{"formula": "InAlPAs", "sg": "Cm", "case": "(010) surface, 4.1 Å film", "xc": "PBEsol", "computed lowest direct band-gap energy E_dir [eV]": 2.002}
{"formula": "monoclinic ZrSn3Se8", "sg": "No. 10", "case": "isolated sheet, 1 monolayer", "xc": "HSE06+D3", "computed lowest direct band-gap energy E_dir [eV]": 1.411}
{"formula": "orthorhombic GaAl2As3(100) surface", "sg": "No. 31", "case": "4.0 Å thick", "xc": "HSE06", "computed lowest direct band-gap energy E_dir [eV]": 2.709}
{"formula": "tetragonal ordered In0.2Al0.8N(100) surface", "sg": "No. 82", "case": "7.1 Å thick", "xc": "HSE06", "computed lowest direct band-gap energy E_dir [eV]": 1.823, "experiment": "In0.2Al0.8N (alloy, P63mc): band gap = 4.24 eV (film, along c, 300 K, spectroscopic ellipsometry)"}
{"formula": "Sc3AlN4", "sg": "Pmmn", "case": "(010) surface, 11.1 Å film", "xc": "HSE03", "computed lowest direct band-gap energy E_dir [eV]": 1.293}
{"formula": "monoclinic ordered GaTe0.375Se0.625", "sg": "No. 8", "xc": "HISS", "computed lowest direct band-gap energy E_dir [eV]": 1.714}
{"formula": "SnO2", "sg": "Pnma", "xc": "MVS", "computed lowest direct band-gap energy E_dir [eV]": 2.538, "experiment": "SnO2 (tetragonal, P42/mnm): band gap = 3.6 eV"}
{"formula": "InGaAl2P4", "sg": "I-42m", "case": "(100) surface, 5.6 Å film", "xc": "HSE12", "computed lowest direct band-gap energy E_dir [eV]": 1.990}